Simulation summary

* Mn2TiSnO6 (R3): LDA+U net moment 0.00 μB/atom
* NbVO4 (Cmmm), P = 8 GPa: DFT (PBEsol) net moment 0.30 μB/atom
* VCl3 (R-3), at 6 GPa: DFT-LDA net moment 0.50 μB/atom
* FeTi2Te3Se (Cm): vdW-DF-C09 net moment 0.34 μB/atom
* L12 PdFe3, AFM stacking of FM (111) layers: DFT (PBE) net moment 0.00 μB/atom
* ordered MnS0.5Te0.5 (Pm), uniaxial strain ∥ [100]: +1.5%, transverse dimensions constant: r2SCAN+rVV10 net moment 0.00 μB/atom
* Re2SeTe3 (P3m1): LAK net moment 0.33 μB/atom
* CoMnAs2 (Pmn21): LAK net moment 1.02 μB/atom
* PtFeB2 (Imma): DFT (PBEsol) net moment 0.17 μB/atom
* TiMn2AuO4 (Pmmm): DFT (PBEsol) net moment 1.17 μB/atom
* PtCrAs (P-62m): AM05 net moment 1.05 μB/atom
* Ba5Nb4MnO15 (R-3m): PBE+U net moment 0.22 μB/atom
* Mn4LaCa2O8 (Amm2): r2SCAN meta-GGA net moment 0.57 μB/atom
* Cu2MnTlF7 (C2/c): r2SCAN meta-GGA net moment 0.00 μB/atom
* CrTiN2 (P4/mmm), +2.4% uniaxial strain along [001]: r2SCAN meta-GGA net moment 0.65 μB/atom
* FeRuBi2O6 (R3), biaxial ε_∥ = -1.2%, (0001) plane: DFT (PBEsol) net moment 0.39 μB/atom
* NbCrSe4, two-dimensional (2D) nanosheet, strained +2.4% along both in-plane axes: PW91 net moment 0.50 μB/atom
* FeMnNb2 (P4/mmm): LAK net moment 0.48 μB/atom
* CuPtCo (I4mm): LAK net moment 0.77 μB/atom
* EuIn2As2 (P63/mmc), -1% uniaxial strain along [1-100]: DFT (PBEsol) net moment 1.40 μB/atom; vs lab value: unstrained EuIn2As2 (hexagonal, P63/mmc): saturation moment per atom = 1.4 μB (single crystal, in a saturating field, 5 K, SQUID magnetisation)
* NbCo2Ni (P4/mmm): DFT (PBE) (remark: doubtful) net moment 0.83 μB/atom
* Cu2CdSnO4 (P4mm): DFT (PBE) net moment 0.04 μB/atom
* MnCr3Co2O8 (R-3m): PBE+U net moment 0.50 μB/atom
* Ba2TiRuO6 (P4/mmm): DFT (PBE) (remark: doubtful) net moment 0.07 μB/atom
* perovskite-type Rh3GdB: DFT-LDA net moment 1.38 μB/atom; vs lab value: saturation moment per atom = 1.384 μB (cubic perovskite, powder, in a saturating field, SQUID magnetometry)
* Mg3B2CrO8 (Pc): r2SCAN meta-GGA net moment 0.14 μB/atom
* NiCoMn2 (Pmmm): DFT-LDA net moment 0.00 μB/atom
* NiPtFeRe (Pmmm): DFT (PBEsol) (remark: not the ground state) net moment 0.59 μB/atom
* LaBi2FeO6 (R3), at 10 GPa: LAK net moment 0.50 μB/atom
* ordered GdGe0.5Si0.5 (Amm2): DFT (PBE) net moment 3.63 μB/atom
* MnFe2 (C2/m), -1.5% uniaxial strain along [100]: DFT (PBEsol) (remark: doubtful) net moment 0.00 μB/atom
* Mn2NCl (P3m1): MS2 net moment 0.99 μB/atom